Simulation summary

CuAu-ordered InGaP2 (P-4m2) | LAK | atomic volume 23.8 Å3/atom
Mg4Ag3Au (Im-3m), -2.25% (001) biaxial strain, out-of-plane dimension fixed | vdW-DF | calculated energy gap 0.00 eV
GaPO4 (I-4) | MACE-MPA-0 (machine-learned potential) | second-order elastic constant C44 20.80 GPa | Voigt-Reuss-Hill Poisson ratio ν_VRH 0.163 | longitudinal sound velocity vl (polycrystalline) 4.254 km/s | polycrystalline transverse sound velocity 2.699 km/s | θD from the mean sound velocity 350.6 K
monoclinic HfO2 (P21/c), ε_biax = +1.2% in the (001) plane | PBEsol | a 5.139 Å | unit cell dimension b 5.219 Å | unit cell dimension c 5.197 Å | crystallographic density Dx 10.19 g/cm^3 | avg. NN distance rNN 2.083 Å | minimum first-shell distance around O 2.054 Å; vs experimental value: HfO2 (P21/c): a = 5.116, b = 5.172, c = 5.295 Å (on the paper's own axes); unstrained HfO2 (monoclinic, P21/c): density 10050 kg/m³
Sr4RuFeO8 (Cmmm) | PBE+U | a 5.593 Å | unit cell dimension b 12.65 Å | unit cell dimension c 5.595 Å
MnFePd2 (I-4m2), in the MnFeNi2 lattice | PBE | density of states within about 0.2 eV of the Fermi energy 1.008 states/eV per atom | Fermi velocity averaged over the Fermi surface 2.690 10⁵ m/s | electron spin polarization in an energy window around EF -26.66 % | largest local spin magnetic moment μ_spin 3.191 μ_B
Bi5SbSe4Te5 (Cm), -1.2% biaxial strain in the (001) plane | PBE+D3(BJ) | calculated minimum vertical band gap 0.240 eV
Al4PAs2Sb (Pm), -2.25% biaxial strain in the (010) plane, other dimensions held | PBEsol | lowest q = 0 optical phonon frequency ν_opt (minus sign if imaginary) 40.38 cm^-1
NaLaS2 (R-3m), external pressure of 4.5 GPa | PBEsol | calculated energy gap 2.19 eV
PdNi2 (Immm), (010)-layered antiferromagnetic order | PBE | crystallographic density Dx 9.958 g/cm^3 | avg. NN distance rNN 2.560 Å
HfSnI8 (P2) | LDA | lowest q = 0 optical phonon frequency ν_opt (minus sign if imaginary) 23.93 cm^-1
Cu4CdZnSn2S8 (P-42m), ε_biax = +0.5% in the (001) plane | PBEsol | atomic volume 20.2 Å3/atom
Co3TiSi8 (Cmmm), external pressure of 4 GPa | CHGNet 0.3.0 (machine-learned potential) | atomic volume 13.4 Å3/atom
Ta3NbN4 (C2), +3.38% shear strain between [010] and [100] | r2SCAN | avg. NN distance rNN 2.196 Å | minimum first-shell distance around Nb 2.200 Å | maximum first-shell Nb–neighbour separation r_max 2.299 Å
Ga4PAsSb2 (Cm), -0.8% biaxial strain in the (001) plane | PW91 | E(ε) − E(0) 1.251 meV atom⁻¹ | mean in-plane stress σ∥ (positive = tensile) -0.879 GPa
GaBN2 (P3m1) | PBEsol | bulk modulus B 245 GPa
SnSi4C5 (P3m1) | GFN1-xTB (tight binding) | lowest q = 0 optical phonon frequency ν_opt (minus sign if imaginary) 88.59 cm^-1
Mn2PtNi5 (Pmmm), +2% uniaxial strain along [100] | PBEsol | calculated energy gap 0.00 eV
CdZnSeS (Pmm2), -3% biaxial strain in the (001) plane | PBE | E(ε) − E(0) 9.373 meV atom⁻¹ | mean in-plane stress σ∥ (positive = tensile) -1.961 GPa
RuAsI (P-6m2), on the lattice of MoAsI | rev-vdW-DF2 | density of states within about 0.2 eV of the Fermi energy 0.987 states/eV per atom | electron spin polarization in an energy window around EF -24.02 % | largest local spin magnetic moment μ_spin 0.869 μ_B
SnGeO4 (Cmmm), [100]–[001] shear strain: +1.5% | PBEsol | avg. NN distance rNN 1.928 Å | minimum first-shell distance around O 1.884 Å | maximum first-shell O–neighbour separation r_max 2.079 Å
Al3P2As (P3m1), -1.5% uniaxial strain along [0001] | SevenNet-0 (machine-learned potential) | atomic volume 21.5 Å3/atom
BaSr2Ti3O9 (P4/mmm), -0.8% biaxial strain in the (001) plane | HSE03 | calculated minimum vertical band gap 3.201 eV
WMoS4, atomically thin sheet, +1% in-plane biaxial strain | PET-OMAD-S (machine-learned potential) | E(ε) − E(0) 3.076 meV atom⁻¹ | avg. in-plane σ2D (tension > 0) 1.700 N/m
anatase (TiO2), ε_biax = -0.5% in the (110) plane | RPBE (remark: doubtful) | hole effective mass mh* harmonically averaged over directions 1.491 m_e; vs experimental value: unstrained TiO2 (anatase, I41/amd): hole mass 0.8 m_e (298 K)
Na2ScBiSb (P4/nmm), external pressure of 2 GPa | PET-OMAD-S (machine-learned potential) | atomic volume 27.8 Å3/atom
FeIr2Sn3 (Cmmm) | AM05 | calculated energy gap 0.00 eV
TiWO5 (Amm2), ε_biax = +1.2% in the (001) plane | r2SCAN | atomic volume 13.2 Å3/atom
cubic CsGeI3 | PET-OMat-S (machine-learned potential) | atomic volume 43.5 Å3/atom; vs experimental value: CsGeI3 (R3m): volume 42.79 Å³/atom (293 K, diffraction)
LiPSe2 (P4/mmm) | PET-OMat-S (machine-learned potential) | lowest q = 0 optical phonon frequency ν_opt (minus sign if imaginary) -357.0 cm^-1
LiPS3 (C2/m) | revPBE+D3 | calculated minimum vertical band gap 2.095 eV
Sn2PtS3Se3 (Cm), ε_biax = +1.6% in the (001) plane | HSE06@PBE | calculated minimum vertical band gap 1.728 eV